Computed values

Calculations on GaAl2N3 [Cm] (+1% biaxial strain parallel to (001), zero out-of-plane strain) with DFT (PBE) yield a computed band gap of 3.01 eV. Experimentally, GaAl2N3 (alloy, P63mc) has a band gap of 4.87 eV (film, optical transmittance and reflectance).
Calculations on La2Pd4Ga3Al3 [P6/mmm] with DFT (PBEsol) yield a lattice constant a of 5.432 Å, a lattice constant c of 8.478 Å, a density of 7.616 g/cm³, a mean distance to the nearest neighbour of 2.703 Å, a shortest distance from Al to its first shell of neighbours of 2.585 Å and a longest distance from Al to its first shell of neighbours of 2.716 Å.
With DFT-LDA, we obtain for Li2AgBi [F-43m] (+1.5% uniaxial deformation along [001]) a density of states within about 0.2 eV of the Fermi level of 0.076 states/eV per atom.
With DFT (PBEsol), we obtain for Cd2Mn2SeTe3 [Cm] (+4.5% biaxial strain in the (001) plane, other dimensions held) a largest spin moment on one atom of 4.216 μB and a mean in-plane stress, positive in tension of 3.730 GPa.
Calculations on hcp Mg (pressure: 0.5 GPa) with r2SCAN meta-GGA yield a computed band gap of 0.00 eV. Experiment gives Mg (hex, P63/mmc) at ambient pressure a band gap of 0 eV (a metal, no gap).
With PBE0@PBE, we obtain for ordered W0.5Mo0.5Te2 [P-6m2] (+1.6% uniaxial deformation along [1-100]) a computed band gap of 1.73 eV.
With PBE+D2, we obtain for ScAlO3 [R3] (ordered R3 structure with 50% unlike-atom pairs) a computed band gap of 4.39 eV.
With MACE-MPA-0 (machine-learned potential), we obtain for K2HgSnBr6 [P4/mmm] a volume of 37.5 Å³/atom.
With r2SCAN meta-GGA, we obtain for BaPd2Bi2 [P4/mmm] a density of 9.175 g/cm³, a mean distance to the nearest neighbour of 2.976 Å, a lattice constant a of 4.644 Å, a lattice constant c of 6.446 Å and a mean distance from the Bi site to its 5 nearest neighbours of 2.866 Å.
With revPBE, we obtain for rock-salt SiC (+3.6% axial strain along [111] at fixed cross-section) a density of states within about 0.2 eV of the Fermi level of 0.161 states/eV per atom and a mean Fermi velocity of 5.838 10⁵ m/s.
With optB86b-vdW, we obtain for AuGa3 [I4/mmm] (remark: doubtful: it includes the strain energy of another functional's geometry) a formation energy of -0.02 eV/atom.
With AM05, we obtain for NiAg [R-3m] (at the lattice parameters of NiCu) (remark: doubtful) a density of states within about 0.2 eV of the Fermi level of 0.785 states/eV per atom and a spin polarisation near the Fermi level of -18.00 %.